At the vdW-DF3-opt2 level, trigonal WLiN2H2 in P3m1 shows a volume per atom of 8.8 Å³ per atom.
According to hybrid DFT (HSE06), orthorhombic AuKSe in Cmcm has a volume per atom of 31.6 Å³ per atom. Experimentally, it has a volume of 29.27 Å³/atom (diffraction).
According to DFT (r2SCAN), cubic Ru2MgSi in Fm-3m has a volumetric mass density of 8.04 g/cc, an energy relative to the most stable decomposition products of 65 meV/atom, an E_coh of 5.10 eV per atom and a DOS at EF of 0.79 per eV per atom.
According to DFT (r2SCAN), cubic SnNi4ScH in F-43m has a formation energy per atom of -0.33 eV per atom.